At the HSE06 hybrid DFT level, the sodium beryllium hydride NaBeH3 [#71] shows a mean atomic volume of 11 Å^3/atom.
At the r²SCAN+D4 level, Hf2GeN2I4 [#38] shows a mean atomic volume of 28 Å^3/atom.
According to r2SCAN meta-GGA, AlNaSiO4 [#173] (without spin polarization) has a mean atomic volume of 18 Å^3/atom. In the lab, AlNaSiO4 (P32) shows a volume of 13.44 Å³/atom (300 K, diffraction).
At the r2SCAN meta-GGA level, the lutetium uranium carbide LuUC2 [#166] shows a mean atomic volume of 15 Å^3/atom.
According to DFT-LDA, LaIrSi3 [I4mm] has a mean atomic volume of 17 Å^3/atom. Experiment gives LaIrSi3 (I4mm) a volume of 18.04 Å³/atom (diffraction).
At the r2SCAN meta-GGA level, the calcium magnesium gallium nitride CaMg2Ga2N4 [#8] shows a mean atomic volume of 12 Å^3/atom.
According to r2SCAN meta-GGA, Li2RhIn [F-43m] has a mean atomic volume of 15 Å^3/atom.
According to r2SCAN meta-GGA, the europium tungsten boride EuWB4 [#65] has a mean atomic volume of 11 Å^3/atom.
According to r2SCAN meta-GGA, the iridium gallium germanide Ir2GaGe3 [#115] has a mean atomic volume of 17 Å^3/atom.
According to r2SCAN meta-GGA, the magnesium molybdenum arsenide MgMoAs2 [#194] has a mean atomic volume of 18 Å^3/atom.
At the r2SCAN meta-GGA level, the lithium lanthanum copper phosphide LiLaCu2P2 [#164] shows a mean atomic volume of 16 Å^3/atom.
According to r2SCAN meta-GGA, MoTaBC [#63] has a mean atomic volume of 11 Å^3/atom.
According to r²SCAN+rVV10, the lithium actinium antimonide LiAcSb2 [#129] has a mean atomic volume of 28 Å^3/atom.
According to r²SCAN+rVV10, HgSeO2F [P-1] has a mean atomic volume of 17 Å^3/atom.
At the r2SCAN meta-GGA level, the thorium aluminum hydride Th2AlH4 [#87] shows a mean atomic volume of 14 Å^3/atom.
At the r2SCAN meta-GGA level, the strontium calcium tin sulfide SrCa2SnS4 [#166] shows a mean atomic volume of 25 Å^3/atom.
According to HSE06+D3, molybdenum ditelluride [#160] has a mean atomic volume of 23 Å^3/atom. In experiments on MoTe2 (P63/mmc), the volume is 24.96 Å³/atom (diffraction).
According to rev-vdW-DF2, Ba5Sb2Te5F6 [#99] has a mean atomic volume of 28 Å^3/atom.
According to r²SCAN+D4, alpha-germanium selenide [#62] has a mean atomic volume of 24 Å^3/atom. As measured, it has a volume of 22.57 Å³/atom (diffraction).
According to r2SCAN meta-GGA, the tantalum niobium silicide Ta2NbSi [#82] has a mean atomic volume of 17 Å^3/atom.
According to r2SCAN meta-GGA, the thallium beryllium fluoride TlBeF3 [#36] has a mean atomic volume of 16 Å^3/atom.
At the r²SCAN+rVV10 level, LiB5C [#19] shows a mean atomic volume of 9 Å^3/atom.
According to r2SCAN meta-GGA, lithium hexafluoroaluminate [#5] has a mean atomic volume of 10 Å^3/atom.
At the GGA-PBEsol level, the Na-Sr-Tl compound Na2Sr2Tl [#139] shows a mean atomic volume of 38 Å^3/atom.
According to r²SCAN+rVV10, AgBaTeF [#129] has a mean atomic volume of 24 Å^3/atom.
At the r2SCAN meta-GGA level, Zr6TcSb2 [P-62m] shows a mean atomic volume of 22 Å^3/atom.
According to r²SCAN+rVV10, MgRb2GeSe4 [#5] has a mean atomic volume of 32 Å^3/atom.
According to r²SCAN+rVV10, the cesium radium antimonide CsRaSb [#62] has a mean atomic volume of 50 Å^3/atom.
At the optB86b-vdW level, the thallium strontium sulfide Tl2SrS2 [#166] shows a mean atomic volume of 29 Å^3/atom.
According to r2SCAN meta-GGA, In2GeP2 [R3m] has a mean atomic volume of 25 Å^3/atom.
According to r2SCAN meta-GGA, Rb2ZnH4 [Pnma] has a mean atomic volume of 18 Å^3/atom.
At the r2SCAN meta-GGA level, Zn2InBO3Br2 [#155] shows a mean atomic volume of 23 Å^3/atom.